NiSc (Pm-3m, #221) | rSCAN | atomic volume 15.6 Å^3/atom [experimental value: volume = 15.94 Å³/atom (diffraction)]
Hf2N2O (Cmc21) | MACE-MPA-0 (machine-learned potential) (remark: doubtful: it relaxed to a cell whose proportions differ from the given one's by over 8%) | atomic volume 17.5 Å^3/atom
ordered In0.25Ga0.75N (Pm, #6), +2% uniaxial deformation along [010] | PBE | atomic volume 12.9 Å^3/atom
CuFeMo2O8 (C2/c) | PBE+U | atomic volume 11.2 Å^3/atom